Simulation summary

## trigonal Cd<sub>3</sub>Se<sub>2</sub>Te (space group P3m1), uniaxially strained by +2.25% along [0001]
GGA-PBEsol results
lattice constant a: 4.372 Å
lattice constant c: 11.03 Å
density: 5.666 g/cm³
mean distance to the nearest neighbour: 2.675 Å
shortest distance from Se to its first shell of neighbours: 2.642 Å
longest distance from Se to its first shell of neighbours: 2.671 Å

## monoclinic SnGeBi<sub>4</sub>Te<sub>8</sub> (space group C2/m)
GGA-PBE results
formation energy: 0.0 eV per atom

## InGaO3 (space group Cm)
GGA-PBE results
mean electron effective mass: 0.16 electron masses

## hexagonal ReRh<sub>3</sub> (space group P6<sub>3</sub>/mmc)
SevenNet-0 (machine-learned potential) results
volume: 14 Å³ per atom

## WVS2Te2, atomically thin sheet
GGA-PBEsol results
density of states within about 0.2 eV of the Fermi level: 0.613 states/eV per atom
spin polarisation near the Fermi level: -16.54 %
largest spin moment on one atom: 0.173 μB

## tetragonal PdPtGe<sub>2</sub> (space group P4mm), Pmm2 starting configuration
GGA-PBE results
density of states at the Fermi level: 0.161 states/eV per atom
mean Fermi velocity: 9.495 10⁵ m/s
energy relative to the P4mm structure: 0.00 meV/atom

## monoclinic Ge<sub>2</sub>Sb<sub>2</sub>Se<sub>2</sub>Te<sub>3</sub> (space group Cm)
MACE-MPA-0 (machine-learned potential) results
lowest optical phonon at the zone centre (negative if imaginary): -99.11 cm⁻¹

## wurtzite gallium phosphide (space group P6<sub>3</sub>mc), uniaxially strained by -2.4% along [0001]
GW (G0W0 from PBE) results
computed band gap: 1.8 eV
experimental value: GaP (wurtzite, P63mc): band gap = 2.13 eV (nanostructure, 4 K)

## orthorhombic Nb<sub>3</sub>TiO<sub>8</sub> (space group C222)
GGA-PBEsol results
density of states within about 0.4 eV of the Fermi level: 0.368 states/eV per atom

## MnPtNi2 (space group Cmmm)
PET-OMat-S (machine-learned potential) results
remark: not the ground state
shear modulus (Hill average): 83.72 GPa
Young's modulus (Hill average): 218.4 GPa
Poisson's ratio (Hill average): 0.304
longitudinal speed of sound in a polycrystal: 4.991 km/s
transverse speed of sound in a polycrystal: 2.647 km/s
elastic Debye temperature: 376.9 K

## 2H delafossite copper indium oxide
r2SCANh results
computed smallest direct gap: 2.182 eV

## hexagonal SnP (tin monophosphide) (space group P6<sub>3</sub>/mmc), starting from the wurtzite structure
PET-OMat-S (machine-learned potential) results
formation energy: 0.0 eV per atom

## B2 nickel monoaluminide
optB88-vdW results
remark: without LO-TO splitting
highest zone-center phonon frequency: 260 cm⁻¹

## TaNb2C3 (space group Immm), -2% biaxial strain in the (001) plane
DFT-LDA results
remark: without LO-TO splitting
highest zone-center phonon frequency: 646 cm⁻¹

## tetragonal molybdenum disilicide, pressurized to 16 GPa
GGA-PBE results
density of states within about 0.2 eV of the Fermi level: 0.082 states/eV per atom

## HfZrW2Si2 (space group P-62m)
revTPSS results
remark: doubtful
density of states within about 0.4 eV of the Fermi level: 0.814 states/eV per atom

## tetragonal Ge<sub>3</sub>Sn (space group P-4m2), uniaxially strained by -2.4% along [110]
GFN1-xTB (tight binding) results
energy relative to the unstrained cell: 2.776 meV/atom
uniaxial stress, positive in tension: -1.370 GPa

## orthorhombic ZrTaSi<sub>2</sub> (space group Pmm2), same cell size and shape as TiTaSi<sub>2</sub>
SCAN results
density of states within about 0.2 eV of the Fermi level: 0.453 states/eV per atom
mean Fermi velocity: 6.282 10⁵ m/s

## trigonal Sn<sub>3</sub>C (space group P3m1)
vdW-DF-C09 results
formation energy: 0.5 eV per atom

## cubic Sn<sub>7</sub>Si (space group P-43m)
DFT-LDA results
computed band gap: 0.0 eV

## tetragonal Cu<sub>2</sub>GaVSe<sub>4</sub> (space group I-4)
PET-OMat-S (machine-learned potential) results
elastic constant C44: 25.85 GPa
Poisson's ratio (Hill average): 0.359
longitudinal speed of sound in a polycrystal: 4.096 km/s
transverse speed of sound in a polycrystal: 1.919 km/s
elastic Debye temperature: 227.9 K

## orthorhombic HfGeO<sub>4</sub> (hafnium germanate) (space group Cmmm)
GGA-PBE results
hole mass (harmonic mean over directions): 1.728 m_e
shear modulus (Hill average): 110.2 GPa
Young's modulus (Hill average): 281.0 GPa
Poisson's ratio (Hill average): 0.274
longitudinal speed of sound in a polycrystal: 6.768 km/s

## GaAl3N4 (space group P-4m2), at 20 GPa
GGA-PBEsol results
change in volume: -8.143 %

## monoclinic TaPtS<sub>4</sub> (space group P2/m), pressurized to 0.5 GPa
r2SCAN+D3(BJ) results
density of states within about 0.2 eV of the Fermi level: 0.532 states/eV per atom